orthorhombic UNi2SiC [Cmcm, #63]
functional: DFT-r2SCAN
volume: 13.1 Å³ per atom

tetragonal Pt9InGa2 [P4/mmm, #123]
functional: DFT-r2SCAN
volume: 15.3 Å³ per atom

orthorhombic C5H9N2O8Tb [C222_1, #20]
functional: r2SCAN+rVV10
volume: 10.3 Å³ per atom
measured: volume 10.54 Å³/atom (296 K, diffraction)

orthorhombic ScRu2Si [Cmcm, #63]
functional: DFT-r2SCAN
volume: 14.8 Å³ per atom

Mg2HfIn [P4/mmm]
functional: DFT-r2SCAN
volume: 21.0 Å³ per atom

hexagonal CaCu6Ga4 [P-6m2, #187]
functional: DFT-r2SCAN
volume: 14.9 Å³ per atom

hexagonal Ag5Mg3F12 [P-62m, #189]
functional: DFT-r2SCAN
volume: 12.8 Å³ per atom

orthorhombic SrGa4Se7 [Pmn2_1, #31]
functional: r2SCAN+rVV10
volume: 26.0 Å³ per atom

Cs3SnGe2Cl9 [P-3m1]
functional: r2SCAN+rVV10
volume: 30.2 Å³ per atom

orthorhombic SrCuScSe3 [Pnma, #62]
functional: DFT-r2SCAN
volume: 23.3 Å³ per atom

cubic VMnRuIr [F-43m, #216]
functional: DFT-r2SCAN
volume: 13.7 Å³ per atom

orthorhombic Ba2Cu [Pnma, #62]
functional: r2SCAN+rVV10
volume: 43.9 Å³ per atom

orthorhombic La6Zn5Ga [Cmmm, #65]
functional: DFT-r2SCAN
volume: 26.5 Å³ per atom

Fe4Ge [P-1]
functional: DFT-r2SCAN
volume: 12.1 Å³ per atom

monoclinic K2Li2NpSe4 [C2/m, #12]
functional: r2SCAN+rVV10
volume: 25.8 Å³ per atom

monoclinic C12H8B2Br2O2 [P2_1/c, #14]
functional: r2SCAN+rVV10
volume: 10.9 Å³ per atom

orthorhombic Zr6Mn2Au [Immm, #71]
functional: DFT-r2SCAN
volume: 20.6 Å³ per atom

monoclinic C14H11FN2O3 [Cc, #9]
functional: r2SCAN+rVV10
volume: 9.2 Å³ per atom

monoclinic Rb2MgU2Se6 [C2/m, #12]
functional: r2SCAN+rVV10
volume: 32.1 Å³ per atom

monoclinic BaSr6Ag2 [C2/m, #12]
functional: DFT-r2SCAN
volume: 49.4 Å³ per atom

cubic K2FeNpO6 [Fm-3m, #225]
functional: r2SCAN+U
volume: 13.3 Å³ per atom

monoclinic BeAlF5 [C2/c, #15]
functional: DFT-r2SCAN
volume: 10.7 Å³ per atom

monoclinic AgZn8Ga2 [C2/m, #12]
functional: DFT-r2SCAN
volume: 15.3 Å³ per atom

triclinic KC3O5N4H [P-1, #2]
functional: DFT-r2SCAN
volume: 12.4 Å³ per atom
measured: volume 12.18 Å³/atom (173 K, diffraction)